{"formula": "orthorhombic NbW4Mo", "sg": "Amm2, #38", "case": "(010) slab, 7.9 Å thick film", "xc": "DFT (r2SCAN)", "⟨dNN⟩ [angstrom]": 2.552, "separation of the film's two opposite outermost atomic planes [angstrom]": 6.369, "min. internuclear distance [angstrom]": 2.445}
{"formula": "orthorhombic In5PAs4", "sg": "Imm2, #44", "case": "(100) slab, 8.5 Å thick film", "xc": "DFT (LDA)", "remark": "doubtful: it includes the strain energy of another functional's geometry", "surface energy per unit area [J/m²]": 0.66}
{"formula": "rhombohedral TlCrC2O6", "sg": "R-3, #148", "case": "neutral O monovacancy (V_O), 30 atoms per supercell", "xc": "DFT (PBEsol)", "cell spin magnetic moment [Bohr magnetons]": 9, "largest local spin magnetic moment μ_spin [Bohr magnetons]": 2.546}
{"formula": "A15 Nb3Te", "case": "Mn substituting for Nb (Mn_Nb), 1 out of 24", "xc": "DFT (r2SCAN)", "density of states within about 0.4 eV of the Fermi energy [states/eV per atom]": 0.524, "spin polarisation in the vicinity of the Fermi level [%]": 6.37, "cell spin magnetic moment [Bohr magnetons]": 2.552, "largest local spin magnetic moment μ_spin [Bohr magnetons]": 3.476}
{"formula": "A15 Cr", "case": "substitutional Sc atom (Sc_Cr) (12-fold site), 1 out of 32", "xc": "DFT (PBEsol)", "density of states within about 0.4 eV of the Fermi energy [states/eV per atom]": 0.907}
{"formula": "cubic MnCo2Ge", "sg": "Fm-3m, #225", "case": "In substituting for Ge (In_Ge), 1 out of 8", "xc": "r²SCAN+rVV10", "density of states within about 0.4 eV of the Fermi energy [states/eV per atom]": 0.423, "spin polarisation in the vicinity of the Fermi level [%]": 47.64, "cell spin magnetic moment [Bohr magnetons]": 39.43, "largest local spin magnetic moment μ_spin [Bohr magnetons]": 3.267}
{"formula": "orthorhombic Ba2GaSe", "sg": "Cmcm, #63", "case": "(001) slab, 4.5 Å thick film", "xc": "DFT (PBEsol)", "workfunction [eV]": 2.05}
{"formula": "tetragonal Sr2Au3Ga4Bi", "sg": "P-4m2, #115", "case": "neutral Au monovacancy (V_Au) (8-fold site), 30 atoms per supercell, pure elements as reference", "xc": "DFT (PBEsol)", "remark": "doubtful: it relaxed to a cell whose proportions differ from the given one's by over 8%", "defect formation energy [eV]": 0.71}
{"formula": "tetragonal ZrPt6Cu", "sg": "P4/mmm, #123", "xc": "mBEEF", "density of states within about 0.4 eV of the Fermi energy [states/eV per atom]": 0.771}
{"formula": "Li2In2STe3", "sg": "C2", "case": "Sb substituting for Te (site 1 of 2), 1 in 12", "xc": "r²SCAN+D3(BJ)-ATM", "remark": "doubtful: it includes the strain energy of another functional's geometry", "substitution energy [eV]": 1.59}
{"formula": "Ru2Rh2Co5Pt", "sg": "C2/m", "xc": "DFT (PBEsol)", "ΔHf [eV/atom]": 0.11}
{"formula": "trigonal MgCd3Zn2Se6", "sg": "P3m1, #156", "xc": "MN15", "theoretical max. energy gap near EF [eV]": 2.968, "theoretical E_gap (HOMO-LUMO) [eV]": 2.968}
{"formula": "trigonal Sc3GaAl2N6", "sg": "P-3m1, #164", "case": "neutral Al-on-Ga antisite (Al_Ga), 48 atoms per supercell", "xc": "DFT (r2SCAN)", "mean radial shift ⟨Δr⟩ of the defect's first neighbours (negative if inward) [angstrom]": -0.039, "maximum change in position of a host atom [angstrom]": 0.039}
{"formula": "tetragonal YScCu", "sg": "I4mm, #107", "xc": "BLYP", "remark": "doubtful: it includes the strain energy of another functional's geometry", "ΔHf [eV/atom]": -0.18}
{"formula": "trigonal Ga4Al2As3Sb3", "sg": "P3m1, #156", "case": "neutral As monovacancy (V_As) (site 3 of 3), 36 atoms per supercell, pure elements as reference", "xc": "DFT (r2SCAN)", "defect formation energy [eV]": 4.31}
{"formula": "Ir8Te9S3", "sg": "P1", "xc": "DFT (r2SCAN)", "average volume per atom [A^3/atom]": 21.0}
{"formula": "Mg2Au4CuSn", "sg": "R-3m", "case": "neutral Mg-on-Sn antisite, 32-atom cell, from the pure elements", "xc": "PET-OMat-S (machine-learned potential)", "defect formation energy [eV]": -0.95}
{"formula": "MoAl", "sg": "Fd-3m", "case": "(001) surface, 9.3 Å film", "xc": "DFT (LDA)", "workfunction [eV]": 4.20}
{"formula": "tetragonal CdZnSn2As4", "sg": "I-4, #82", "case": "neutral Sn-on-As antisite (Sn_As), 40 atoms per supercell", "xc": "DFT (r2SCAN)", "mean radial shift ⟨Δr⟩ of the defect's first neighbours (negative if inward) [angstrom]": 0.127, "maximum change in position of a host atom [angstrom]": 0.238}
{"formula": "cubic LiBa2PtO6", "sg": "Fm-3m, #225", "case": "Pd substituting for Pt (Pd_Pt), 1 out of 4", "xc": "DFT (PBEsol)", "remark": "doubtful: two programs disagree under PBEsol", "substitution energy [eV]": 1.92}
{"formula": "tetragonal LaSi2TaO8", "sg": "I-4, #82", "case": "neutral interstitial Si (Si_i), 24 atoms per supercell", "xc": "DFT (r2SCAN)", "cell spin magnetic moment [Bohr magnetons]": 0.000}
{"formula": "tetragonal VPd2Ag", "sg": "P4/mmm, #123", "case": "Cu substituting for Pd (Cu_Pd), 1 out of 16", "xc": "r²SCAN+SOC", "density of states within about 0.4 eV of the Fermi energy [states/eV per atom]": 0.803}
{"formula": "tetragonal BeCd2SeTe2", "sg": "I-4m2, #119", "case": "(100) slab, 4.2 Å thick film", "xc": "MS0", "EA [eV]": 3.26}
{"formula": "monoclinic HfZr2TiN4", "sg": "C2/m, #12", "xc": "DFT (r2SCAN)", "unit-cell parameter a [angstrom]": 10.55, "b-axis lattice constant [angstrom]": 3.177, "cell parameter along the c axis [angstrom]": 5.502, "density [g/cm³]": 8.500, "⟨dNN⟩ [angstrom]": 2.215, "interaxial angle β in the conventional cell [deg]": 99.92}
{"formula": "tetragonal Co3CuAl2", "sg": "P4mm, #99", "case": "(110) slab, 3.9 Å thick film", "xc": "HISS", "theoretical band-gap energy [eV]": 0.00}
{"formula": "HfBi2", "sg": "P4/nmm", "xc": "HSE12s+SOC", "average volume per atom [A^3/atom]": 26.8}
{"formula": "tetragonal CrAl3", "sg": "I4/mmm, #139", "case": "Fe substituting for Cr (Fe_Cr), 1 out of 8", "xc": "DFT (r2SCAN)", "unit-cell parameter a [angstrom]": 3.816, "cell parameter along the c axis [angstrom]": 7.997, "mean distance between the dopant and its 12 nearest neighbours [angstrom]": 2.739, "per-atom volume change ΔV/V0 [%]": -0.895}
{"formula": "tetragonal LaSb", "sg": "P4/mmm, #123", "xc": "DFT (r2SCAN)", "average volume per atom [A^3/atom]": 30.5, "experiment": "LaSb (Fm-3m): volume 34.17 Å³/atom (diffraction)"}
{"formula": "La3Bi2Se", "case": "thin (10-10)-oriented layer, about 12 Å thick, orientation given in the ordered crystal's axes, with molybdenum in place of the outermost bismuth", "xc": "DFT (PBEsol)", "⟨dNN⟩ [angstrom]": 2.932, "vertical distance between the top and bottom atoms [angstrom]": 9.691, "substituent–host NN distance in the slab [angstrom]": 2.483}
{"formula": "β-AgGaO2", "case": "(010) slab, 3.5 Å thick film", "xc": "DFT (PBEsol)", "theoretical band-gap energy [eV]": 1.43, "experiment": "bulk AgGaO2 (β, cristobalite structure, Pna21): band gap 2.18 eV"}
{"formula": "La3Co", "sg": "Pnma", "case": "(001) surface, 9.7 Å film", "xc": "hybrid DFT (HSE06)", "workfunction [eV]": 2.36}
{"formula": "hexagonal Ni3Sn", "case": "Au substituting for Sn (Au_Sn), 1 out of 6", "xc": "DFT (r2SCAN)", "substitution energy [eV]": 1.18}